YIn3Se6 (space group No. 146) by a photovoltaic cell's simulation (drift-diffusion, with HSE06's gap and AMSET on r2SCAN's bands) -> laser power converter efficiency at a wavelength of 638 nm 23.0 %, FF (laser, λ = 638 nm) 76 %, Isc per watt of incident laser power at 638 nm 485 mA/W, open-circuit voltage under 638 nm laser illumination 0.62 V
Ti2InC (space group P63/mmc) by r2SCAN meta-GGA -> shear modulus μ 107 GPa, elastic modulus 254 GPa
Li4MgGe (space group No. 191), (10-13) facet by r2SCAN meta-GGA -> specific surface energy 0.7 J/m2
Fe4Ni (space group Fmmm) by PBEsol+DMFT at 600 K with a fixed double counting, paramagnetic -> paramagnetic DMFT band gap 0.0 eV, largest DMFT instantaneous on-site magnetic moment (z component) 2.50 μ_B, DMFT long-time local moment along one axis in the paramagnetic state, maximum over sites 2.08 μ_B
Zn2Ge2As3P (space group C2) by G0W0 with spin-orbit coupling -> computed band-gap energy 1.3 eV
MgAl2 (space group I41/amd) by r2SCAN meta-GGA -> crystallographic density Dx 2.44 g/cm3, E_hull (compound itself excluded from the hull) 34 meV atom⁻¹, atomization energy per atom 2.95 eV/atom, electronic DOS g(EF) 0.39 per eV per atom
Sb2TeI (space group No. 166) by r2SCAN+rVV10 -> crystallographic density Dx 5.76 g/cm3, E_hull (compound itself excluded from the hull) 25 meV atom⁻¹, atomization energy per atom 2.56 eV/atom
MgNi3Ge2 (space group No. 194) by r2SCAN meta-GGA -> V/N 13 Å³ per atom
CaFe2O4-type BaGd2O4 by HSE06 hybrid DFT -> V/N 16 Å³ per atom
La3FeInS7 (space group No. 173) by r2SCAN meta-GGA (remark: the magnetic order is undecided) -> total magnetic moment per atom 0.0 μ_B/atom
Ga3VO7 (space group No. 160) by HSE06 hybrid DFT -> computed smallest direct gap 5.02 eV
C4H2O2SCl2 (space group No. 15) by HSE06 hybrid DFT -> computed band-gap energy 3.2 eV
CuAuSn (space group No. 139) by the RPA on a reaction (on r2SCAN's orbitals) -> energy released on reaction with solid S (RPA) 0.79 eV per S atom
BaZn(CO3)F2 (space group No. 176) by r2SCAN meta-GGA -> shear modulus μ 35 GPa, elastic modulus 90 GPa
Ni2Ge3O8 (space group C2/m) by r2SCAN+U -> shear modulus μ 80 GPa, elastic modulus 207 GPa
Co4H (space group No. 164), double counting: fixed, kelvin: 600 by r2SCAN+DMFT at 600 K with a fixed double counting -> proportion of states on the magnetic ions at the poorer edge of the DMFT band gap, defined as 0 if the gap is absent or set by a broad band 0.00 %
ZrCuSiAs (space group No. 129), (111) facet by r2SCAN meta-GGA -> specific surface energy 1.5 J/m2
Sc2Ni2Si3 (space group Cmcm) by r2SCAN meta-GGA -> bulk modulus K 142 GPa
Sr(H2PO2)2 (space group C2/c) by the RPA on formation and cohesion (on r2SCAN's orbitals) -> RPA cohesive energy 4.11 eV/atom, ΔEf^RPA -1.62 eV/atom
SrNb2O4 (space group No. 57) by HSE06 hybrid DFT -> computed smallest direct gap 2.22 eV
Bi5Ir2O12 (space group No. 12) by GGA-PBEsol -> shear modulus μ 49 GPa, elastic modulus 130 GPa
Mg2Ni2H5 (space group No. 123) by GGA-PBEsol -> shear modulus μ 31 GPa, elastic modulus 85 GPa
Al2CS (space group No. 166) by r2SCAN+rVV10 -> bulk modulus K 60 GPa
orthorhombic bismuth niobate by HSE06 hybrid DFT -> computed smallest direct gap 4.47 eV [observed: BiNbO4 (P-1): band gap = 3.36 eV (powder, diffuse reflectance)]
Ca2ZrTiSi2O10 (space group P-1) by r2SCAN, quasi-harmonic to first order -> r2SCAN-calculated average linear thermal expansivity at room temperature 6.5 ppm/K, mean linear CTE (300–1000 K, r2SCAN) 7.9 ppm/K, average Grüneisen parameter at room temperature (r2SCAN) 0.94, (∂P/∂T)_V at room temperature (r2SCAN) 2.26 MPa/K
Sr2SiS4 (space group P21/m), (10-1) surface by DD-RSH-CAM, as a correction to r2SCAN (remark: about 0.7 eV more on a face of like energy) -> IP (DD-RSH-CAM) 5.52 eV, depth of the DD-RSH-CAM conduction band minimum below the vacuum level 0.73 eV
KBaP (space group F-43m) by derived from r2SCAN and from AFQMC on cohesion (with the RPA's size correction) -> volumetric cohesive energy from auxiliary-field quantum Monte Carlo 0.0783 eV/Å³
CaIr3Si2 (space group No. 74) by r2SCAN meta-GGA -> bulk modulus K 195 GPa
W3MoS8 (space group No. 187) by a photovoltaic cell's simulation (drift-diffusion, with HSE06's gap and AMSET on r2SCAN's bands) -> laser power converter efficiency at a wavelength of 405 nm 23.3 %, FF (laser, λ = 405 nm) 82 %, Isc per watt of incident laser power at 405 nm 327 mA/W, open-circuit voltage under 405 nm laser illumination 0.87 V
Be2PN3 (space group Cmc21) by derived from diffusion Monte Carlo on cohesion (with LDA's fixed nodes) and from the RPA on formation and cohesion (on r2SCAN's orbitals) -> RPA underestimation of the cohesive energy 0.20 eV/atom
Na3ScCl6 (space group P21/c), (010) surface by r2SCAN meta-GGA -> specific surface energy 0.2 J/m2
SrZn(CO3)2 (space group No. 148) by HSE06 hybrid DFT -> computed band-gap energy 6.1 eV